First-principles data

Pb2SnTiO6 (I4/m, No. 87), biaxially strained by -1% in the (100) plane
functional: DFT-PBE
atomic volume: 13.1 Å^3/atom

HfSn3Se6S2, ultrathin sheet, in-plane strain: -0.75%, biaxial
functional: DFT-PBE
ionization potential (IP): 5.87 eV

ordered Mg0.5Zn0.5Si2O5 (Amm2, No. 38)
functional: DFT-r2SCAN
atomic volume: 9.5 Å^3/atom

Cd2ZnCl6 (P-3m1, No. 164), uniaxial [11-20] strain of +4.5%
functional: PBE+D3(BJ)
remark: doubtful
harmonic mean of the directional hole effective masses: 1.373 m0

GaBN2 (Aem2, No. 39)
functional: r²SCAN+rVV10
average electron effective mass: 0.51 m0

NiS (nickel monosulfide) (Fm-3m, No. 225), biaxially strained by -1% in the (001) plane
functional: WC
average vF: 7.099 10⁵ m/s

TiO2 (P42/nmc)
functional: DFT-HSE06
theoretical E_gap: 3.99 eV
experiment: TiO2 (phase not stated): band gap 3.0 eV (bulk)

RuCo2NiSi8 (C2/m, No. 12)
functional: MS2
atomic volume: 13.2 Å^3/atom

In3GaN3As (Amm2, No. 38)
functional: PET-OMAD-S (machine-learned potential)
atomic volume: 17.1 Å^3/atom

Ge2Si (C2/m), at 2 GPa
functional: DFT-PBE
remark: without LO-TO splitting
top zone-centre optical mode: 465 cm⁻¹

Rb2Sn2H5Br (P4/mmm), at 2 GPa
functional: DFT-PBE
remark: doubtful
density of states within about 0.2 eV of the Fermi energy: 0.065 states/eV per atom

Pt6GeSi2 (P-6, No. 174), +2% axial strain along [0001] at fixed cross-section
functional: DFT-r2SCAN
density of states within about 0.2 eV of the Fermi energy: 0.205 states/eV per atom
elastic strain energy: 4.004 meV/atom
longitudinal stress in uniaxial tension (+) or compression (−): 4.305 GPa

ZrVN2 (P-6m2)
functional: DFT-PBE
atomic volume: 12.4 Å^3/atom

Ru3Co2Ni (Cmmm, No. 65)
functional: DFT-PBE
magnetic moment per atom: 0.34 μB/atom

B20 manganese silicide
functional: DFT-PBEsol
atomic volume: 11.2 Å^3/atom
experiment: volume 11.84 Å³/atom (diffraction)

zinc-blende iron mononitride, biaxially strained by +1.5% in the (001) plane
functional: DFT-r2SCAN
frequency of the lowest Γ-point optical mode (negative values denote imaginary frequencies): 643.6 cm⁻¹

PtNiGe (I-4m2, No. 119)
functional: PET-OMat-S (machine-learned potential)
E_f: -0.30 eV/atom

CdZn5S5Se (P3m1, No. 156), biaxially strained by +1.6% in the (10-10) plane
functional: DFT-PBE
lattice constant c: 19.73 Å
crystallographic density Dx: 4.250 g/cm3
mean nearest-neighbor separation: 2.398 Å
minimum distance from Se to its nearest neighbors: 2.453 Å
distance from Se to its farthest first-shell neighbor: 2.503 Å
out-of-plane strain ε⊥ for the (10-10) orientation: -1.282 %

Mg2CdHgTe4 (Cm), +2% biaxial strain in the (010) plane
functional: GLLB-SC
average electron effective mass: 0.14 m0

K5NaSe3 (P-62m, No. 189)
functional: WC
atomic volume: 35.3 Å^3/atom

In3AlSb4 (Pmm2), -0.75% biaxial strain in the (100) plane
functional: PBE+D3(BJ)+SOC
remark: doubtful: the gap is so narrow that the bands may be crossed or inverted
theoretical E_gap: 0.14 eV

ZnGeBr6, sheet
functional: DFT (LDA)
electron affinity: 5.54 eV

SnHgSeTe (P4/mmm)
functional: DFT-PBE
theoretical E_gap: 0.00 eV

rock-salt nickel monoxide, biaxially strained by +2.4% in the (001) plane
functional: WC
remark: not the ground state; doubtful
density of states within about 0.2 eV of the Fermi energy: 0.601 states/eV per atom
average vF: 3.207 10⁵ m/s
maximum local spin moment: 1.364 μB
experiment: unstrained NiO (rock salt, Fm-3m): ordered moment 2 μB (for Ni)

KYHf2O6 (Amm2, No. 38), at the lattice parameters of KLaHf2O6
functional: SCAN
theoretical E_gap: 4.42 eV

ThAu (Cmcm, No. 63), biaxially strained by +1.5% in the (001) plane
functional: MACE-MPA-0 (machine-learned potential)
elastic strain energy: 2.775 meV/atom
direction-averaged in-plane stress σip (positive for tension): 1.087 GPa

CdGePAs (R3m, No. 160), [11-20], [0001] shear strain component = +4.5%
functional: DFT-PBEsol
theoretical E_gap: 0.00 eV

TiSi3O8 (P3m1)
functional: DFT-PBEsol
atomic volume: 18.8 Å^3/atom

NiAgCu2 (R-3m, No. 166)
functional: EAM (force field)
frequency of the lowest Γ-point optical mode (negative values denote imaginary frequencies): 52.41 cm⁻¹

YAlGa2N4 (I-4)
functional: DFT-PBEsol
harmonic mean of the directional hole effective masses: 1.734 m0

LiI (lithium iodide) (P63mc, No. 186), biaxially strained by +1.2% in the (0001) plane
functional: HSE06@PBE
theoretical lowest direct band-gap energy E_dir: 5.159 eV
experiment: LiI (P63mc): optical gap 6.12 eV (film, exciton spectrum)

ordered CdS0.75Te0.25 (P3m1, No. 156), biaxially strained by -2.4% in the (0001) plane
functional: Stillinger-Weber (force field)
elastic strain energy: 12.44 meV/atom
direction-averaged in-plane stress σip (positive for tension): -3.268 GPa